DFT results

r²SCAN predicts that Li2CeAs2 (space group P-3m1, no. 164) has an atomic volume of 21.5 Å3/atom. r²SCAN+rVV10 predicts that RuBr3 (space group Pmmn) has an atomic volume of 26.5 Å3/atom. In the lab, it shows a volume of 26.69 Å³/atom (298 K, diffraction). r²SCAN predicts that troilite (ferrous sulfide) (space group P-62c, no. 190) has an atomic volume of 15.1 Å3/atom. As measured, it has a volume of 15.11 Å³/atom (diffraction). r²SCAN predicts that Sc4Mg3Ni (space group P4/mmm, no. 123) has an atomic volume of 21.4 Å3/atom. r²SCAN predicts that SrCaCu2 (space group Amm2, no. 38) has an atomic volume of 26.0 Å3/atom. r²SCAN gives ZrPd4Au4 (space group I4/mmm, no. 139) an atomic volume of 16.6 Å3/atom. r²SCAN+rVV10 predicts that InHf2Te4 (space group P2/m, no. 10) has an atomic volume of 31.8 Å3/atom. r²SCAN+rVV10 predicts that Tl2MnNp2Se6 (space group C2/m, no. 12) has an atomic volume of 29.8 Å3/atom. r²SCAN gives WNi5Ir6 (space group Immm, no. 71) an atomic volume of 12.9 Å3/atom. r²SCAN+rVV10 gives BiInS2 (space group P2, no. 3) an atomic volume of 25.0 Å3/atom. r²SCAN predicts that MgRh2Ga (space group P4/mmm) has an atomic volume of 13.9 Å3/atom. r²SCAN+rVV10 predicts that NaOsBr6 (space group C2/c) has an atomic volume of 28.4 Å3/atom. r²SCAN predicts that Au4Ga3Sn (space group Pmm2) has an atomic volume of 19.0 Å3/atom. r²SCAN predicts that Gd3Ni (space group Pnma, no. 62) has an atomic volume of 27.3 Å3/atom. When it is measured, the volume is 26.74 Å³/atom (diffraction). r²SCAN predicts that ZrV5Mo6 (space group Immm, no. 71) has an atomic volume of 14.9 Å3/atom. r²SCAN predicts that La3Ir2 (space group R-3c) has an atomic volume of 30.0 Å3/atom. r²SCAN predicts that rhombohedral B4C (space group R-3m) has an atomic volume of 7.4 Å3/atom. r²SCAN gives LaYB12 (space group Fm-3m, no. 225) an atomic volume of 10.0 Å3/atom. r²SCAN gives Y3Zn2Ga7 (space group Cmmm, no. 65) an atomic volume of 19.1 Å3/atom. r²SCAN+rVV10 predicts that As2P (space group C2/m, no. 12) has an atomic volume of 25.7 Å3/atom. r²SCAN predicts that La2AgIn3 (space group Cm, no. 8) has an atomic volume of 27.4 Å3/atom. r²SCAN predicts that Fe2Pt8Cu (space group C2/m, no. 12) has an atomic volume of 14.6 Å3/atom. r²SCAN+rVV10 predicts that BaSeS3 (space group P21/m, no. 11) has an atomic volume of 26.7 Å3/atom. r²SCAN gives K4BiIn3O8 (space group R-3m, no. 166) an atomic volume of 15.2 Å3/atom.